Computed values

1. Sb₂OTe₂ in #12, neutral Sb-on-Te antisite defect (site 2 of 2), 30-atom cell: PBE+D3(BJ) calculated energy gap between occupied and unoccupied states 0.000 eV
2. WMoTe4 in C2/m, sheet, 1 layer: HSE06@PBE ionization potential 4.86 eV
3. ZrTa2C3 in P-3m1, (10-10) surface, 5.5 Å film: PBEsol surface formation energy 4.01 J m-2
4. In5PAs4 in Cm, Zn substituting for In (site 1 of 5), 6.67% Zn: WC calculated energy gap between occupied and unoccupied states 0.000 eV
5. SnWS₃Se in #156, under -1% of biaxial strain in the (0001) plane: PBE+D3(BJ) calculated energy gap between occupied and unoccupied states 0.000 eV
6. InGaAl2O6 in Pm: PBEsol volumetric mass density 5.159 g/cc, ⟨dNN⟩ 1.868 angstrom, cell length a 5.986 angstrom, unit-cell parameter b 3.052 angstrom, c-axis lattice parameter 12.16 angstrom, conventional unit-cell parameter β 104.1 deg
7. ordered Mg₀.₂₅Zn₀.₇₅O in #221, neutral Mg-on-Zn antisite defect, 32-atom cell, from the pure elements: PBE+D3 formation enthalpy -2.74 eV
8. Y5Ru2 in C2/c: PBEsol electronic density of states near the Fermi level (within about 0.4 eV) 0.805 states/eV per atom
9. ordered Zr₀.₅Ti₀.₅O₂ in #47: HSE06 calculated band gap Eg 3.32 eV [expt.: Zr0.5Ti0.5O2 (alloy, Pbcn): band gap 3.65 eV (diffuse reflectance at room temperature)]
10. rock-salt PbS, (001) facet, 8.9 Å film: r²SCAN ionization potential 4.61 eV [expt.: PbS (Fm-3m): ionisation energy 5 eV (photoemission threshold)]
11. Ca₂SnP₂Cl₂ in #6, Si replacing P (site 2 of 4), 25% Si: PBEsol+D3(BJ) calculated energy gap between occupied and unoccupied states 0.000 eV
12. AuGa, slab cut parallel to the (001) plane, about 10 Å thick: PBE vacuum work function 4.25 eV
13. WN in #186: PBE (remark: doubtful: it includes the strain energy of another functional's geometry) heat of formation -0.06 eV per atom [expt.: WN (δ, WC-type, P-6m2): formation enthalpy -24.5 kJ/mol, or -0.127 eV/atom (298 K)]
14. SnMoS₄ in #8, two-dimensional (2D) nanosheet, 1 layer: PBE+D3(BJ) electronic density of states near the Fermi level (within about 0.2 eV) 0.350 states/eV per atom
15. In2TeSe in Cm, sheet, 1 layer: PET-MAD-S 1.6+D3(BJ) (machine-learned potential) heat of formation -0.49 eV per atom
16. Al₆P₃As₂Sb in #5, (100) facet, 12.0 Å film: PBE (remark: doubtful: it includes the strain energy of another functional's geometry) surface formation energy 0.76 J m-2
17. Ta₂O₅ in #65, W replacing Ta, 12.5% W: PBEsol cell length a 3.841 angstrom, unit-cell parameter b 12.97 angstrom, c-axis lattice parameter 3.856 angstrom, mean dopant–neighbour distance over the 6 closest atoms 1.950 angstrom, change in average atomic volume -0.575 %
18. Ag3NbTe3S in R3m: PBE hole effective mass (harmonic mean over directions) 0.473 mₑ
19. BiSb3Se2Te4 in Cm, sheet, 2 layers: PBE+D4 (remark: doubtful) ionization potential 4.82 eV
20. In₂O₃ in #11: r²SCAN mean atomic volume 12.2 Å³ per atom [expt.: In2O3 (R-3c): volume 12.61 Å³/atom (diffraction)]
21. Be₃ZnSTeSe₂ in #8, (010) facet, 3.8 Å film: PBE electron affinity 3.75 eV
22. ZrSi₂GeO₈ in #10: PBEsol hole effective mass (harmonic mean over directions) 1.544 mₑ, GH 145.4 GPa, modulus of elasticity (Hill average) 366.4 GPa, maximum zone-centre phonon frequency ω_max of the modelled cell 890.2 cm^-1, mixing energy relative to ZrGe₃O₈ and ZrSi₃O₈ in the P2/m structure 9.187 meV per atom
23. AlN, two-dimensional (2D) nanosheet: PBEsol electron affinity 2.44 eV
24. PbSnO₂ in #99, two-dimensional (2D) nanosheet, 2 layers: HSE06@PBE (remark: doubtful) ionization potential 3.68 eV
25. InGa4As5 in I-4, (100) surface, 4.6 Å film: r²SCAN (remark: doubtful: it includes the strain energy of another functional's geometry) surface formation energy 1.08 J m-2
26. SnGeSi₈C₁₀ in #21: GLLB-SC effective mass of electrons 0.32 mₑ
27. TaNbAsP in #44, (100) facet, 10.1 Å film: PBEsol vacuum work function 4.76 eV
28. ordered Ga₀.₅Al₀.₅N in #156, (112̄0) facet, 4.7 Å film: HSE06@PBE ionization potential 6.33 eV
29. Ga2SeS in P3m1, sheet, 2 layers: PBEsol+D3(BJ) calculated direct band gap 1.673 eV
30. YSc₂In₂N₅ in #44, (010) facet, 4.6 Å film: r2SCAN+rVV10 ionization potential 4.05 eV
31. ordered Ge₀.₅Si₀.₅O₂ in #65, (010) facet, 15.3 Å film: HSE06@PBE electron affinity 5.02 eV
32. CoNiSi₄ in #129: PBEsol cell length a 3.762 angstrom, c-axis lattice parameter 10.74 angstrom, volumetric mass density 5.026 g/cc, ⟨dNN⟩ 2.292 angstrom, shortest interatomic distance 2.275 angstrom